First-principles data

Task: estimate the r2SCAN result for Li5InB3 (C2/m).
Answer: enthalpy of formation -0.2 eV/atom

Task: estimate the r²SCAN+U result for Cr2Li9F15 (C2/m).
Answer: atomic volume 9 Å³ per atom

Task: estimate the isotropic Eliashberg theory in PBEsol result for ErNb3C4 (R-3m).
Answer: superconducting transition temperature from isotropic Eliashberg theory 18.1 K

Q: What does HSE06 give for GaSe (R3m)?
A: The calculated band-gap energy is 2.3 eV.
As measured, it has a band gap of 2.0 eV.

Task: estimate the r2SCAN result for LiLuZnF6 (P312).
Answer: crystallographic density D_x 5.59 g/cm³, signed distance to the hull of all other phases (positive above) 38 meV/atom and E_coh per atom 4.90 eV/atom

Q: What does r2SCAN give for WGaBiO6 (P312)?
A: The calculated band-gap energy is 1.9 eV.

Task: estimate the PBEsol result for NaCl-type lanthanum monoselenide.
Answer: electrical resistivity at 300 K 17 micro-ohm cm
In experiments on it, the resistivity is 50 μΩ cm (NaCl type).

Task: estimate the a relaxation time of 10 fs in r²SCAN result for ZnB2S4 (I-4) (temperature: 300, doping: 19).
Answer: power factor S²σ at optimal electron doping at 300 K for a relaxation time of 10 fs 3.3 μW/(cm K²) and maximum p-type power factor at 300 K (τ = 10 fs) 42.4 μW/(cm K²)

Q: What does r²SCAN+rVV10 give for SnTe (R3m)?
A: The crystallographic density D_x is 6.40 g/cm³, the signed distance to the hull of all other phases (positive above) is -40 meV/atom and the E_coh per atom is 3.27 eV/atom.
Experiment gives SnTe (Fm-3m) a density of 6.45 g/cm³ (298 K) and a cohesive energy of 568 kJ/mol, or 2.94 eV per atom (heats of formation).

Q: What does r2SCAN give for CaTeO4 (calcium tellurate) (Pbcn)?
A: The atomic volume is 14 Å³ per atom.
In experiments on CaTeO4 (Pna21), the volume is 16.87 Å³/atom (293 K, diffraction).

Q: What does r2SCAN give for LiB2C2 (P-3m1)?
A: The atomic volume is 8 Å³ per atom.

Task: estimate the r²SCAN+rVV10 result for cadmium tin phosphide chalcopyrite.
Answer: calculated Kane energy parameter of the lowest vertical band-to-band transition 3.89 eV and calculated energy of the absorption threshold above the fundamental gap 0.16 eV

Task: estimate the r2SCAN result for Sc2NS (P63/mmc).
Answer: total magnetic moment per atom 0.0 μ_B/atom

Q: What does r²SCAN+rVV10 give for MgNiGe (P4/nmm)?
A: The total magnetic moment per atom is 0.0 μ_B/atom.

Task: estimate the r2SCAN result for Rb2ZrO3 (rubidium zirconate) (Cmc21).
Answer: crystallographic density D_x 3.68 g/cm³, signed distance to the hull of all other phases (positive above) 82 meV/atom and E_coh per atom 5.20 eV/atom

Q: What does r²SCAN+rVV10 give for Nb4C2PCl2 (R3m)?
A: The total magnetic moment per atom is 0.0 μ_B/atom.